Within MACE-MPA-0 (machine-learned potential), Sc₂LiO₃H [Immm] (remark: without LO-TO splitting) is found to have a highest zone-center phonon of 1897 cm-1. Within r2SCAN meta-GGA, GaInPSb [P2₁/m] is found to have a lowest optical phonon at the zone centre (negative if imaginary) of 27.86 cm⁻¹. Pt₃Cu₂ [P-3m1] was studied in MACE-MPA-0 (machine-learned potential) (remark: without LO-TO splitting), where its highest zone-center phonon equals 220 cm-1. Within HSE06 hybrid DFT, HgMg₂O₃ [P-6m2] is found to have a computed smallest direct gap of 0.587 eV. Within AM05, InGa3As4 [Pmm2] (-1% biaxial strain in the (010) plane) is found to have an energy relative to the unstrained cell of 2.052 meV/atom and a mean in-plane stress, positive in tension of -1.363 GPa. Ag₂RbFrTe₂ [P-3m1] (pressurized to 4.5 GPa) was studied in r2SCAN meta-GGA, where its lowest optical phonon at the zone centre (negative if imaginary) equals 50.48 cm⁻¹. Within rVV10, Mo₅S₂Se₆Te₂ [P3m1] (at the lattice parameters of Hf₅S₂Se₆Te₂) (remark: doubtful) is found to have a magnetic moment of 0.53 μB/atom. Within DFT (PBEsol), ZrTlLiF₆ [P312] is found to have a volume of 17.0 Å³/atom. HfTiSi [P4/nmm] was studied in DFT-LDA, where its density of states within about 0.2 eV of the Fermi level equals 0.781 states/eV per atom and its energy relative to the P-62m structure equals 13.74 meV/atom. SnTi₂ [P6₃/mmc] (biaxial ε_∥ = -3%, (0001) plane) was studied in r²SCAN-L, where its density of states within about 0.2 eV of the Fermi level equals 0.549 states/eV per atom, its energy relative to the unstrained cell equals 35.12 meV/atom and its mean in-plane stress, positive in tension equals -10.56 GPa. Within r2SCAN meta-GGA, Cu2Ga [P-3m1] is found to have a density of states within about 0.2 eV of the Fermi level of 0.212 states/eV per atom. Within r2SCAN meta-GGA, ordered Ga₀.₄Al₀.₆As [R3m] is found to have a formation energy of -0.56 eV/atom. In the lab, unstrained SiO2 (rutile (stishovite), P42/mnm) shows a highest zone-centre phonon of 967 cm⁻¹ (Raman scattering). Within r2SCAN meta-GGA, beta-cristobalite silica [I-42d] (+1.5% shear, axes [110] and [001]) (remark: without LO-TO splitting) is found to have a highest zone-center phonon of 1138 cm-1. Within HSE06 hybrid DFT, Ga₂In₂AsP₃ [R3m] (pressurized to 0.5 GPa) is found to have a computed smallest direct gap of 0.779 eV. Y2Zr2GeSi [P4mm] was studied in r2SCAN meta-GGA, where its resistivity from phonons at 300 K (in the basal plane) equals 52.08 μΩ cm, its resistivity from phonons at 300 K (along c) equals 151.5 μΩ cm, its electron-phonon coupling constant λ equals 0.470 and its electrons' mean free path at 300 K equals 3.428 nm. YIr2Sn [I4/mmm] was studied in HSE06 hybrid DFT, where its lowest optical phonon at the zone centre (negative if imaginary) equals 119.0 cm⁻¹. Al₂LiNaO₄ [R-3m] ((1,1) superlattice) was studied in r2SCAN meta-GGA (remark: doubtful: two programs disagree under PBEsol), where its mean lattice thermal conductivity at 300 K equals 18.93 W/(m K) and its mean lattice thermal conductivity at 300 K with a single isotope of each element equals 19.32 W/(m K). Within WC, OsSrK₂O₆ [Fm-3m] (remark: doubtful: it includes the strain energy of another functional's geometry) is found to have a formation energy of -1.82 eV/atom. CuIrBa₂ [R3m] (pressurized to 2 GPa) was studied in r2SCAN meta-GGA, where its lowest optical phonon at the zone centre (negative if imaginary) equals 58.01 cm⁻¹. Within HSE06 hybrid DFT, NiCoZr₂ [P2₁/m] (biaxial ε_∥ = +1%, (001) plane) is found to have a volume of 16.2 Å³/atom. Within DFT (PBEsol), Nb₃TaC₃ [R3m] (remark: doubtful: the average over energy may be far from the value at the Fermi level itself, and can even change the other way) is found to have a density of states within about 0.2 eV of the Fermi level of 0.382 states/eV per atom. Within rVV10, ordered Hf₀.₅Zr₀.₅S₂ [P2/m] (uniaxial strain ∥ [010]: -2%) is found to have a volume of 22.9 Å³/atom. Within PET-OMat-S (machine-learned potential), RhAuMnHf [F-43m] is found to have a formation energy of -0.40 eV/atom. famatinite Cu3SbS4 [I-42m] (-2% uniaxial strain along [100]) was studied in SevenNet-l3i5 (machine-learned potential), where its energy relative to the unstrained cell equals 0.750 meV/atom and its uniaxial stress, positive in tension equals -0.581 GPa. A15 AuTi₃ was studied in HSE06 hybrid DFT, where its density of states within about 0.2 eV of the Fermi level equals 0.595 states/eV per atom. NbLuSi [P4/nmm] was studied in HSE06 hybrid DFT, where its density of states within about 0.2 eV of the Fermi level equals 0.823 states/eV per atom. Within revTPSS, Al₄In₂N₅P [P3m1] is found to have a volume of 13.6 Å³/atom. Ga2Al3PSb4 [R3m] (+1.5% shear strain between [0001] and [11-20]) was studied in DFT (PBEsol), where its energy relative to the unstrained cell equals 0.534 meV/atom and its shear stress equals 0.422 GPa. Within r²SCAN+SOC, V₂ZrC₂ [R-3m] (at the lattice parameters of TaV₂C₂) is found to have a computed band gap of 0.00 eV. Within PET-OMAD-S (machine-learned potential), IrSnNb₆ [Pm-3] is found to have a bulk modulus of 178 GPa. Within HSE06+D3(BJ), CdNSe₃ [R-3] (remark: without LO-TO splitting) is found to have a highest zone-center phonon of 729 cm-1. Within rVV10, ScBi3Se4Cl4 [Cm] is found to have a bulk modulus of 26 GPa.